1. PbTiO3 (P4mm): PW91 calculated bandgap energy 1.73 eV
2. monoclinic Li₂CoGeO₄ (#10): PBEsol calculated bandgap energy 0.00 eV
3. half-Heusler HfNiSi, [001] axis strained uniaxially by +2.25%: HSE06 calculated bandgap energy 0.79 eV
4. rhombohedral YInGa₂O₆ (#146): PBEsol calculated bandgap energy 2.11 eV
5. rhombohedral Mo₂RhCoAl₄ (#166), P = 12 GPa: r2SCAN+rVV10 calculated bandgap energy 0.00 eV
6. rhombohedral bismuth sulfide (Bi₂S₃) (#166), +0.75% biaxial strain parallel to (0001): PBEsol0 calculated bandgap energy 1.86 eV [experimental value: unstrained Bi2S3 (orthorhombic, Pnma): band gap 1.3 eV]
7. trigonal ordered SnS₁.₅Se₀.₅ (#156), P = 0.5 GPa: PBE+D3(BJ) calculated bandgap energy 0.60 eV
8. cubic MoMn (#221): PBE calculated bandgap energy 0.00 eV
9. antifluorite rubidium sulfide, -2% biaxial strain parallel to (001): HSE06@PBE calculated bandgap energy 2.93 eV
10. orthorhombic KLaZr₂O₆ (#25): HSE06 calculated bandgap energy 4.78 eV
11. monoclinic Al₄P₂AsSb (#8): r2SCANh calculated bandgap energy 1.56 eV
12. WCr3N4 (P-6m2), -2.4% biaxial strain in the (11-20) plane: PBE (remark: doubtful) calculated bandgap energy 0.00 eV
13. 6H-zinc sulfide (#186): MS2 calculated bandgap energy 2.61 eV [experimental value: band gap 3.84 eV (6H)]
14. zinc telluride (ZnTe): r²SCAN calculated bandgap energy 1.85 eV [experimental value: band gap 2.25 eV (zinc blende)]
15. tetragonal ordered Zn₀.₅Cd₀.₅Te (#115), +2.4% biaxial strain parallel to (001): PBEsol calculated bandgap energy 0.95 eV
16. perovskite-type RbNbO3 (Amm2): PBE0@PBE calculated bandgap energy 4.72 eV
17. trigonal TiSiC₂ (#156), [0001] axis strained uniaxially by -0.5%: HSE06 calculated bandgap energy 1.68 eV
18. alpha-quartz silica, [0001] axis strained uniaxially by +2%: PBE calculated bandgap energy 5.81 eV [experimental value: unstrained SiO2 (quartz, P3121): band gap 9.0 eV (approximate)]
19. Mn2NiAg (P4/mmm): PBE calculated bandgap energy 0.00 eV
20. PbPt3S4Se4 (P2/m): r2SCAN+rVV10 calculated bandgap energy 0.00 eV
21. rhombohedral CoZnAsBr (#160), -2.4% biaxial strain parallel to (0001): PBE calculated bandgap energy 0.00 eV
22. GaB2Sb3 (P3m1): revPBE+D3(BJ) calculated bandgap energy 0.00 eV
23. CdAs2O6 (P-31m), +0.75% biaxial strain in the (0001) plane: HSE06@PBE calculated bandgap energy 3.82 eV
24. cubic barium bismuthate (#225): r²SCAN calculated bandgap energy 0.00 eV